crystal	space group	system	observed	theory	volume [Å³/atom]
ZnCoTe₂	P-3m1	ε_[11-20] = -1.5%, uniaxial	-	AM05	19
chalcopyrite ZnSiAs₂	-	-	-	SevenNet-l3i5 (machine-learned potential)	22
body-centered cubic Nb	-	-	volume = 18.07 Å³/atom (diffraction)	DFT-r2SCAN	18
L12 ZnPt₃	-	-	volume = 14.75 Å³/atom (diffraction)	LAK	15
PdPtV₆	Pm-3	biaxially strained by -0.75% in the (001) plane	-	MACE-MPA-0 (machine-learned potential)	14
GaAl2SbAs2	P3m1	-	-	RPBE	27
defect chalcopyrite In₂CdTe₄	-	ε_[001] = +0.8%, uniaxial	unstrained In2CdTe4 (I-4): volume = 34.10 Å³/atom (diffraction)	DFT-PBEsol	35
ZnK₆Te₄	P6₃mc	-	-	DFT-r2SCAN	39
Ga₂In₂S₂TeSe	P31m	-	-	PBE+D3(BJ)	27
Ti₂ZrHfBa₄O₁₂	Amm2	-	-	DFT-PBE	14
NbTaCN	P3m1	ε_[0001] = -1.5%, uniaxial	-	PET-MAD-S 1.6 (machine-learned potential)	14
Ga₃AsSb₂	Imm2	ε_[100] = -2.4%, uniaxial	-	DFT-PBE	27
Cd₂SSe	P3m1	-	-	DFT-r2SCAN	27
HfTiN2	P4/mmm	-	-	DFT-PBEsol	10
Ga₂In₂P₃Sb	Cmm2	Ima2 ordered phase	-	PET-OMat-S+D3(BJ) (machine-learned potential)	25
Al₂GaN₃	P3m1	-	-	MACE-MPA-0 (machine-learned potential)	11